According to HISS, the (112̄0) surface plane of Ni₂RuW₂Si₄ (#156) (film thickness 3.9 Å) has a theoretical E_gap of 0.00 eV. According to rMS-RPBEl, the (100) surface plane of PdPt₂Ti₂ (#127) (film thickness 7.3 Å) has a theoretical E_gap of 0.00 eV. At the vdW-DF-C09 level, Sr₂SeBr₂ (#166) shows a theoretical E_gap of 3.65 eV. At the r²SCAN level, the (010) surface plane of Sn₂In₂Ag₅ (#2) (film thickness 5.1 Å) shows a theoretical E_gap of 0.00 eV. According to HSE06, the (100) surface plane of NbAlO₄ (#109) (film thickness 9.7 Å) has a theoretical E_gap of 3.44 eV. According to TPSSh, SnSi₂O₆ (#21) has a theoretical E_gap of 4.72 eV. At the HSE06 level, the (110) surface plane of chalcopyrite GaCuTe₂ (#122) (film thickness 8.5 Å) shows a theoretical E_gap of 1.60 eV. In the lab, bulk GaCuTe2 (chalcopyrite, I-42d) shows a band gap of 1.24 eV. At the N12-SX level, a (001)-oriented film of ZnMgSr (≈8-Å-thick layer, indices in the ordered crystal's lattice basis) shows a theoretical E_gap of 0.00 eV. At the GGA-PBEsol level, the (112̄0) surface plane of OsCoF₆ (#148) (film thickness 7.8 Å) shows a theoretical E_gap of 0.00 eV. At the HSE06 level, the (11-20) surface of ZnReF6 (R-3) (5.2 Å film) shows a theoretical E_gap of 3.32 eV. According to GGA-PBEsol, the (11-20) surface of La2Pt3PdSn2 (P3m1) (6.9 Å film) has a theoretical E_gap of 0.00 eV. According to evGW0@r2SCAN, the (001) surface plane of TlCl (#225) (film thickness 12.7 Å) has a theoretical E_gap of 5.40 eV. As measured, bulk TlCl (Pm-3m) has a band gap of 3.2 eV (single crystal, luminescence excitation spectra).